[PET-OMat-S (machine-learned potential)] Co₄NbTi in F4̄3m, substitutional vanadium impurity at the Nb site, on 1 of 4 sublattice sites: ΔE_sub = 0.4 eV
[r2SCAN] c-boron nitride, (110)-oriented surface, film 9.0 angstroms in thickness (remark: doubtful: it includes the strain energy of another functional's geometry): surface energy = 3.0 J/m²
[r2SCAN+rVV10] Sn2PtS3Se3 in Cm, sheet, 1 layer: heat of formation = -0.4 eV atom⁻¹
[r2SCAN+D3(BJ)] Sn₃Se₂S₄ in P1̄, nanosheet, 1-layer-thick film: calculated VBM–CBM gap = 1.6 eV
[PBE] ordered Al₀.₁₂₅Ga₀.₈₇₅N in P3m1: calculated VBM–CBM gap = 2.3 eV
[PBEsol] ordered Hg₀.₅Zn₀.₅Te in P3m1, Sb_Te (next to 1 Hg and 3 Zn), on 1 of 18 sublattice sites: ΔE_sub = 1.0 eV
[PBEsol] SnTiSe₄, Sb_Sn in a sheet, with 16.7% antimony: density of states N(E) averaged over approximately EF ± 0.4 eV = 0.282 states/eV per atom
[WC] olivine lithium manganese arsenate (remark: not the ground state; doubtful: it includes the strain energy of another functional's geometry): heat of formation = -1.5 eV atom⁻¹
[PBE] CoRh in P4/mmm, (110) surface, 5.6 Å film: magnetic moment per atom = 0.9 μ_B/atom
[PBE] M-yttrium orthotantalate in C2/c, Ti_Y, with 12.5% titanium: total spin magnetic moment of the cell = 0.999 μ_B, highest spin magnetic moment among all atomic sites = 0.870 μ_B
[LDA] InTe in I4/mcm, neutral In vacancy (4-fold site), 32-atom cell, In-rich: defect formation energy = 1.6 eV
[PBE] Ga₄As₃N in P4̄3m (remark: doubtful): density of states N(E) averaged over approximately EF ± 0.4 eV = 0.110 states/eV per atom
[PBE] Be₂CaAsP in C2/m: cell volume per atom = 17 Å³/atom
[r2SCAN] Cd₃S₂Se in P3m1, As_Se (site 1 of 2), on 1 of 6 sublattice sites: a-axis lattice constant = 4.207 angstrom, lattice parameter c = 20.77 angstrom, average nearest-neighbor distance at the 4-coordinate dopant site = 2.581 angstrom, per-atom volume change ΔV/V0 = -0.208 %
[PBEsol] Mg3Au in P63/mmc, (0001) surface, 4.2 Å film: density of states N(E) averaged over approximately EF ± 0.2 eV = 0.415 states/eV per atom
[PBE] AlNbHfC in P3̄m1, (101̄0)-oriented surface, film 13.9 angstroms in thickness: surface energy = 2.6 J/m²
[GW (G₀W₀@PBE)] ordered In₀.₇₅Ga₀.₂₅P in Amm2: calculated VBM–CBM gap = 1.2 eV [experiment: In0.75Ga0.25P (P63mc): band gap 1.6 eV (nanostructure, 10 K, photoluminescence assigned to band-to-band emission)]
[PBEsol] ordered YSc₀.₅In₀.₅N₂ in P2/m: a-axis lattice constant = 5.743 angstrom, length of lattice vector b = 3.346 angstrom, lattice parameter c = 5.817 angstrom
[PBEsol] InCsSe₃ in P2₁/c: heat of formation = -0.7 eV atom⁻¹
[PET-MAD-S 1.6 (machine-learned potential)] ordered Hf₀.₅Ti₀.₅V₂H₄ in I4̄: transverse acoustic velocity vT in polycrystalline form = 2.693 km s⁻¹, ΘD (elastic) = 457.4 K
[PBE0@PBE] lanthanum lutetium oxide in P3m1, Hf_Lu, on 1 of 6 sublattice sites: calculated maximum bandgap in the neighbourhood of the Fermi energy = 3.875 eV, calculated energy of the lowest unoccupied state relative to the highest occupied state = 1.912 eV, total spin magnetic moment of the cell = 1 μ_B, highest spin magnetic moment among all atomic sites = 0.128 μ_B [experiment: undoped LaLuO3 (perovskite, Pnma): optical gap 5.6 eV]
[PBEsol] dinickel silicide in Fm3̄m, (110)-oriented surface, film 5.6 angstroms in thickness: workfunction = 4.8 eV [experiment: Ni2Si (Pnma): work function 4.9 eV]
[PBE] In3NPAs in P3m1, (11-20) surface, 4.0 Å film: E_vac − E_CBM = 3.4 eV
[r2SCAN] CdLaLiP₂ in Pmmm, Ga_Cd, with 25% gallium: a-axis lattice constant = 4.034 angstrom, length of lattice vector b = 4.107 angstrom, lattice parameter c = 5.958 angstrom, average nearest-neighbor distance at the 8-coordinate dopant site = 2.746 angstrom, per-atom volume change ΔV/V0 = -1.131 %